Task: estimate the DFT (PBE) result for La2ScAlO6 in Fm-3m.
Answer: calculated lowest direct band-gap energy E_dir 3.223 eV

Q: What does HSE06@PBE give for PbSiO4 in C2221, No. 20?
A: The calculated lowest direct band-gap energy E_dir is 2.951 eV.

Q: What does DFT (PBEsol) give for Li3NbS4 in P-43m, No. 215 (biaxially strained by +1.5% in the (001) plane)?
A: The calculated lowest direct band-gap energy E_dir is 3.075 eV.

Task: estimate the GW (G0W0@PBE) result for zinc-blende GaAs in F-43m.
Answer: calculated lowest direct band-gap energy E_dir 0.964 eV
Experimentally, it has a band gap of 1.43 eV (bulk).

Q: What does HSE06@PBE give for K2PbO3 in Cmc21, No. 36?
A: The calculated lowest direct band-gap energy E_dir is 2.676 eV.

Q: What does HSE06 hybrid DFT give for Li2BiNbO6 in Amm2, No. 38?
A: The calculated lowest direct band-gap energy E_dir is 1.843 eV.

Q: What does DFT-LDA give for LaScO3 in P3m1 (at 4.5 GPa)?
A: The calculated lowest direct band-gap energy E_dir is 3.776 eV.
In the lab, LaScO3 (Pnma) at ambient pressure shows a band gap of 6.0 eV (onset of optical conductivity).

Task: estimate the DFT (PBEsol) result for Si8CGe7 in C2, No. 5.
Answer: calculated lowest direct band-gap energy E_dir 0.323 eV

Q: What does mBJ give for KBiTi2O6 in Fm-3m?
A: The calculated lowest direct band-gap energy E_dir is 2.687 eV.
When K0.5Bi0.5TiO3 (alloy, P4mm) is measured, the optical gap is 3.01 eV (ceramic, direct-gap Tauc plot, UV-visible Tauc plot).

Q: What does GW (G0W0@PBE) give for Mo2SSe2Te in P3m1 (remark: doubtful)?
A: The calculated lowest direct band-gap energy E_dir is 1.813 eV.

Task: estimate the DFT (PBE) result for ordered ZnS0.6Se0.4 in R3m, No. 160.
Answer: calculated lowest direct band-gap energy E_dir 1.517 eV

Q: What does DFT (PBEsol) give for a 2D slab of SnS2?
A: The calculated lowest direct band-gap energy E_dir is 1.803 eV.

Q: What does HSE06 hybrid DFT give for SnGeTe2 in Cm (+1.2% shear strain between [001] and [010])?
A: The calculated lowest direct band-gap energy E_dir is 0.518 eV.

Task: estimate the HSE06@PBE result for HfSiC2 in P63mc (at 2.5 GPa).
Answer: calculated lowest direct band-gap energy E_dir 1.815 eV

Q: What does HSE06@PBE give for ordered Ge0.5Si0.5O2 in Cmmm, No. 65 (biaxially strained by -0.8% in the (001) plane)?
A: The calculated lowest direct band-gap energy E_dir is 4.737 eV.

Q: What does LAK give for Na2O6IBr in Cm, No. 8?
A: The calculated lowest direct band-gap energy E_dir is 4.473 eV.

Task: estimate the DFT-LDA result for ordered SnS0.5Se0.5 in Pmn21, No. 31 (biaxially strained by +3% in the (010) plane).
Answer: calculated lowest direct band-gap energy E_dir 0.937 eV

Task: estimate the rSCAN result for ordered Si0.5Ge2.5N4 in Pm, No. 6 (biaxially strained by +2% in the (001) plane).
Answer: calculated lowest direct band-gap energy E_dir 2.387 eV

Task: estimate the DFT (PBEsol) result for Cs2Pb2Br3I3 in Pmm2, No. 25.
Answer: calculated lowest direct band-gap energy E_dir 1.540 eV
In the lab, Cs2Pb2Br3I3 (alloy, Pnma) shows a band gap of 2.17 eV (film, 295 K, optical absorption).

Task: estimate the WC result for CaZn2P2 in P-3m1, No. 164 (-3% strain along the [0001] axis, no transverse cell relaxation).
Answer: calculated lowest direct band-gap energy E_dir 0.807 eV

Task: estimate the r²SCAN+rVV10 result for CdSnO2 in P4mm.
Answer: calculated lowest direct band-gap energy E_dir 1.206 eV

Task: estimate the r2SCAN meta-GGA result for cubic BP.
Answer: calculated lowest direct band-gap energy E_dir 3.595 eV
In the lab, BP (F-43m) shows a smallest direct gap of 4.25 eV (film, photo- and electroreflectance).

Q: What does rSCAN give for AuScZr2O6 in Pmm2?
A: The calculated lowest direct band-gap energy E_dir is 2.257 eV.

Task: estimate the r2SCAN meta-GGA result for SnWS3Se in P3m1, No. 156 (biaxially strained by -1% in the (0001) plane) (remark: doubtful: the gap is so narrow that the bands may be crossed or inverted).
Answer: calculated lowest direct band-gap energy E_dir 1.374 eV

Task: estimate the MS2 result for AlBN2 in R3m, No. 160.
Answer: calculated lowest direct band-gap energy E_dir 4.383 eV

Task: estimate the DFT (PBE) result for elpasolite Cs2LiYCl6 in Fm-3m, No. 225 (biaxially strained by -0.5% in the (110) plane).
Answer: calculated lowest direct band-gap energy E_dir 4.936 eV
As measured, unstrained Cs2LiYCl6 (Fm-3m) has a band gap of 7.5 eV (estimate from optical spectroscopy).

Task: estimate the HSE06 hybrid DFT result for Sb2O5 in P21/c (-1.6% biaxial strain in the (100) plane).
Answer: calculated lowest direct band-gap energy E_dir 2.049 eV

Task: estimate the HSEsol result for Li2VNbO6 in R3.
Answer: calculated lowest direct band-gap energy E_dir 4.033 eV

Task: estimate the DFT-LDA result for NaLiV2O4 in P-3m1, No. 164.
Answer: calculated lowest direct band-gap energy E_dir 1.168 eV

Q: What does HSE06 hybrid DFT give for a 2D slab of Hf4Se4TeS3?
A: The calculated lowest direct band-gap energy E_dir is 1.057 eV.

Q: What does r2SCAN meta-GGA give for Al3As2PO12 in C2, No. 5?
A: The calculated lowest direct band-gap energy E_dir is 5.197 eV.

Q: What does HSE06 hybrid DFT give for BaMg2PAs in P4mm, No. 99?
A: The calculated lowest direct band-gap energy E_dir is 1.937 eV.